Simulation summary

| Crystal | Space group | Case | experimental value | Theory | Remark | Result |
|---|---|---|---|---|---|---|
| sodium yttrium gold chloride (Na2YAuCl6) | Fm-3m | under 2 GPa pressure | - | PBE | - | atomic volume 28 Å³ per atom |
| PdB3P3 | Amm2 | - | - | LDA | - | N(E) within ~0.2 eV of E_F 0.150 states/eV per atom |
| GeSiO4 | P2 | - | - | LDA | - | electron effective mass 0.51 mₑ |
| strontium scandium zirconium oxide (SrSc2ZrO6) | R32 | - | - | PBEsol | - | electron effective mass 0.68 mₑ |
| Sb2SeTe2 | - | ultrathin sheet, biaxial strain ε_∥ = +3% | - | PBEsol | doubtful | E_vac − E_VBM 5.1 eV |
| chromium niobium sulfide (CrNb3S6) | P6_322 | - | - | PBEsol | doubtful | N(E) within ~0.4 eV of E_F 0.266 states/eV per atom |
| MoTiSe2Te2 | - | ultrathin sheet, fixed WMoSe2Te2 cell | - | PBEsol | - | mean nearest-neighbour distance 2.591 Å; geometric thickness (center to center of the outermost atoms) 3.769 Å; ⟨d_NN⟩ (Ti site, 8-fold coordination) 2.775 Å |
| B20 PtAl | P213 | at 8 GPa | - | optB88-vdW | doubtful | N(E) within ~0.2 eV of E_F 0.164 states/eV per atom |
| tin chloride (SnCl4) | P2/c | - | - | PBE0 | - | calculated VBM–CBM gap 4.4 eV |
| GaAl2InPAs3 | Pm | biaxially strained by +1.5% in the (001) plane | - | PBEsol | - | electron effective mass 0.08 mₑ |
| α-quartz GeO2 | P3_221 | -0.75% uniaxial deformation along [1-100] | unstrained GeO2 (P3121): volume 13.54 Å³/atom (298 K, diffraction) | PBEsol | - | atomic volume 14 Å³ per atom |
| CSi7 | Pm | -1.5% uniaxial deformation along [100] | - | r²SCAN | - | atomic volume 17 Å³ per atom |
| Zn3CdSe2Te2 | Pm | - | - | PBEsol | - | E_form -0.5 eV/atom |
| nickel lead oxide (Ni7PbO12) | R-3 | - | - | r²SCAN | - | max. atomic spin moment m_s 1.540 μ_B |
| copper zinc tin selenide (Cu2ZnSnSe4) | I-42m | under 8 GPa pressure | Cu2ZnSnSe4 (kesterite, I-4) at ambient pressure: band gap 1.05 eV (direct, at zone centre, diffuse reflectance and transmission) | PBE0 | - | calculated direct gap E_g,dir 1.525 eV |
| tin lead telluride (SnPbTe2) | P4/nmm | - | Pb0.5Sn0.5Te (alloy, cubic rocksalt, Fm-3m): highest zone-centre phonon 41.13 cm⁻¹ (300 K, inelastic neutron scattering) | PBEsol | without LO-TO splitting | highest Γ-point phonon frequency 103 1/cm |
| melonite (NiTe2) | - | biaxially strained by +2% in the (0001) plane | - | PBE+D3(BJ) | - | N(E) within ~0.2 eV of E_F 0.525 states/eV per atom; average Fermi velocity 6.013 10⁵ m/s; energy difference ΔE with respect to the unstrained lattice 7.299 meV per atom; direction-averaged in-plane stress σ_ip (positive for tension) 2.618 GPa |
| YLuSi2O7 | C2 | - | - | PBE | - | atomic volume 13 Å³ per atom |
| niobium tungsten sulfide (NbW3S8) | P-6m2 | - | - | PBE+D3(BJ) | - | mass density 7.059 g/cc; mean nearest-neighbour distance 2.421 Å; lattice constant a 3.188 Å; c 24.07 Å; ⟨d_NN⟩ (W site, 6-fold coordination) 2.414 Å |
| bismuth titanium aluminum oxide (Bi2TiAlO6) | P4/mmm | - | - | r²SCAN | - | D(E_F) 0.313 states/eV per atom |
| cadmium magnesium sulfide (Cd2MgS3) | P3m1 | - | - | PBE0@PBE | - | calculated direct gap E_g,dir 3.283 eV |
| scandium gallium sulfide (ScGaS3) | P3m1 | under 1 GPa pressure | - | PBE+D3(BJ) | - | calculated VBM–CBM gap 1.4 eV |
| PbSn2SSe2 | P-3m1 | - | - | PBEsol | - | atomic volume 26 Å³ per atom |
| GeSi7 | R3m | -2% biaxial strain in the (0001) plane | - | LDA | - | lattice constant a 3.769 Å; c 37.99 Å; mass density 2.870 g/cc; mean nearest-neighbour distance 2.324 Å; shortest center-to-vertex distance in the Ge coordination polyhedron 2.336 Å; largest Ge–ligand distance in the first coordination shell 2.380 Å |
| tin titanium oxide (SnTiO3) | Amm2 | under 10 GPa pressure | - | PBE | - | hole effective mass (harmonic mean over directions) 0.393 mₑ |
| Li6CoO4 | P42/nmc | - | - | HSE06 | - | net spin moment 0.3 Bohr magnetons per atom |
| NiFe intermetallic | P-6m2 | -1.6% uniaxial deformation along [1-100] | unstrained NiFe (P4/mmm): volume 11.49 Å³/atom (diffraction) | SevenNet-l3i5 (machine-learned potential) | - | atomic volume 11 Å³ per atom |
| L10 FePt | P4/mmm | - | net moment 1.7 μB/atom | PBE | - | net spin moment 1.6 Bohr magnetons per atom |
| In2Ga2AlN5 | Imm2 | - | - | GFN1-xTB (tight binding) | - | bulk modulus B 90 GPa |
| AgIn | R-3m | +1% biaxial strain in the (0001) plane | - | PBEsol | - | (0001) out-of-plane strain -0.767 % |
| FeCoMnNi intermetallic | P4mm | - | - | PBE | - | E_form 0.0 eV/atom |
| NbV2MoS6 | R3 | +0.5% biaxial strain in the (0001) plane | - | PBEsol | - | N(E) within ~0.2 eV of E_F 0.663 states/eV per atom; spin polarisation near the Fermi level 20.18 %; max. atomic spin moment m_s 0.524 μ_B; energy difference ΔE with respect to the unstrained lattice 0.094 meV per atom; direction-averaged in-plane stress σ_ip (positive for tension) 0.466 GPa |